DFT results

| formula | space group | case | functional | atomic volume [Å3/atom] | lab value |
|---|---|---|---|---|---|
| LaCd$_{3}$ intermetallic | No. 225 | - | HISS | 25.2 | - |
| WC-type TaC | P-6m2 | - | MACE-MPA-0 (machine-learned potential) | 11.6 | TaC (Fm-3m): volume = 11.04 Å³/atom (diffraction) |
| YSiGe | No. 119 | superlattice with 1/1 periodicity | r2SCAN meta-GGA | 20.4 | - |
| LaCuAuGa$_{2}$ intermetallic | No. 119 | - | vdW-DF3-opt2 | 19.6 | - |
| Co$_{2}$Ni intermetallic | No. 62 | - | DFT (PBEsol) | 10.4 | - |
| HfVTe$_{4}$ (hafnium vanadium telluride) | No. 164 | superlattice with 1/1 periodicity | rVV10 | 28.8 | - |
| Y$_{6}$Ga$_{2}$CN | No. 123 | superlattice with 1/1 periodicity | DFT (PBEsol) | 21.4 | - |
| ScTi$_{2}$Co intermetallic | No. 11 | - | MACE-MPA-0 (machine-learned potential) | 16.8 | - |